Calculated properties

At the vdW-DF-cx level, platinum difluoride in Pa-3 shows a density of electronic states g(E) within roughly 0.4 eV on either side of the Fermi level of 0.661 states/eV per atom.

According to rVV10, C12H12Br2Cl2AuN2 in P-1 (under uniaxial strain of +2.4% in the [100] direction, other dimensions fixed) has a density of electronic states g(E) within roughly 0.4 eV on either side of the Fermi level of 0.091 states/eV per atom.

At the r2SCAN+D3(BJ) level, RuTiSi in Pnma (under uniaxial strain of +2% in the [010] direction, other dimensions fixed) (remark: doubtful: the average over energy may be far from the value at the Fermi level itself, and can even change the other way) shows a density of electronic states g(E) within roughly 0.4 eV on either side of the Fermi level of 0.426 states/eV per atom.

According to GGA-PBEsol, vanadium monotelluride in Cmcm (lattice fixed to that of VSe) has a density of electronic states g(E) within roughly 0.4 eV on either side of the Fermi level of 0.876 states/eV per atom and a maximum atom-resolved spin moment of 1.403 μB.

At the v2-sregTM level, uranium diantimonide in Pnma shows a density of electronic states g(E) within roughly 0.4 eV on either side of the Fermi level of 1.067 states/eV per atom, a near-EF spin polarization of 72.85 % and a maximum atom-resolved spin moment of 2.176 μB. In the lab, USb2 (P4/nmm) shows an ordered moment of 1.9 μB (for U, at a low temperature, by neutron diffraction, on a single crystal).

According to WC, Bi6Se5 in C2/m has a density of electronic states g(E) within roughly 0.4 eV on either side of the Fermi level of 0.441 states/eV per atom.

According to r2SCAN+D3(BJ), PdPt2Se6 in P-31c has a density of electronic states g(E) within roughly 0.4 eV on either side of the Fermi level of 0.301 states/eV per atom and a relative energy taking the P-31m atomic ordering with 67% unlike-species pairs as zero of 3.257 meV per atom.

According to HSE06, MoCrP2 in P-6m2 (P-6m2 configuration, 12% heteroatomic pairs) has a density of electronic states g(E) within roughly 0.4 eV on either side of the Fermi level of 0.327 states/eV per atom.

According to BEEF-vdW, Zn4Ca2SrBaSi4 in C2/m (remark: doubtful) has a density of electronic states g(E) within roughly 0.4 eV on either side of the Fermi level of 0.252 states/eV per atom.

At the r²SCAN level, Bi3Ba6N2 in I4/mmm (+2% uniaxial deformation along [110]) shows a density of electronic states g(E) within roughly 0.4 eV on either side of the Fermi level of 1.190 states/eV per atom, a strain energy of 2.074 meV per atom and a uniaxial tensile stress (negative in compression) of 0.745 GPa.

According to rev-vdW-DF2, As2PTe3 in P-3m1 has a density of electronic states g(E) within roughly 0.4 eV on either side of the Fermi level of 0.224 states/eV per atom.

According to GGA-PBEsol, Ti3C2Si in P6_3/mmc (under 3 GPa pressure) has a density of electronic states g(E) within roughly 0.4 eV on either side of the Fermi level of 0.299 states/eV per atom.

At the PBEsol+SOC level, Ni2UB2C in I4/mmm (under uniaxial strain of +2.25% in the [110] direction, other dimensions fixed) shows a density of electronic states g(E) within roughly 0.4 eV on either side of the Fermi level of 1.063 states/eV per atom, a maximum atom-resolved spin moment of 0.766 μB and a max. abs. orbital moment on a single atom of 0.740 μB.

According to HISS, Au5Mo in P2/m ((001)-plane biaxial strain: -0.8%) has a density of electronic states g(E) within roughly 0.4 eV on either side of the Fermi level of 0.287 states/eV per atom and a maximum atom-resolved spin moment of 3.000 μB.

At the HSE06 level, Zr2HfBa3Sb6 in C2/m shows a density of electronic states g(E) within roughly 0.4 eV on either side of the Fermi level of 0.170 states/eV per atom.

According to HSE06, Co6Zn3Al2Ga in Cmmm has a density of electronic states g(E) within roughly 0.4 eV on either side of the Fermi level of 0.292 states/eV per atom.

At the GFN1-xTB (tight binding) level, PtNbMo2Se8 in P2/m (under 2 GPa pressure) (remark: doubtful: it relaxed to a cell whose proportions differ from the given one's by over 8%) shows a density of electronic states g(E) within roughly 0.4 eV on either side of the Fermi level of 0.902 states/eV per atom.

At the BLYP level, Fe2Ba3GeO9 in P-3m1 (lattice fixed to that of Ba3Fe2SnO9) shows a density of electronic states g(E) within roughly 0.4 eV on either side of the Fermi level of 0.297 states/eV per atom, a near-EF spin polarization of -1.11 % and a maximum atom-resolved spin moment of 3.186 μB.

At the HSE06 level, Al4NiCoRu2 in Immm shows a density of electronic states g(E) within roughly 0.4 eV on either side of the Fermi level of 0.177 states/eV per atom.

At the HSE06 level, ordered Pt3Al0.5In0.5 in I4/mmm shows a density of electronic states g(E) within roughly 0.4 eV on either side of the Fermi level of 0.517 states/eV per atom.

At the GGA-PBEsol level, Mn6HgSe7 in I-4m2 shows a density of electronic states g(E) within roughly 0.4 eV on either side of the Fermi level of 0.434 states/eV per atom, a near-EF spin polarization of -52.01 % and a maximum atom-resolved spin moment of 4.300 μB.

At the r²SCAN level, Pt4RhCuTi6 in Cmmm shows a density of electronic states g(E) within roughly 0.4 eV on either side of the Fermi level of 0.999 states/eV per atom and an energy per atom referenced to the I4/mmm atomic arrangement of -1.777 meV per atom.

At the SCAN level, Zr4NiPt3Ge4 in Pm (remark: doubtful: the average over energy may be far from the value at the Fermi level itself, and can even change the other way) shows a density of electronic states g(E) within roughly 0.4 eV on either side of the Fermi level of 0.289 states/eV per atom.

At the PBEsol+D3(BJ) level, C14H8CuP6O2 in P-1 (under 3 GPa pressure) shows a density of electronic states g(E) within roughly 0.4 eV on either side of the Fermi level of 0.098 states/eV per atom.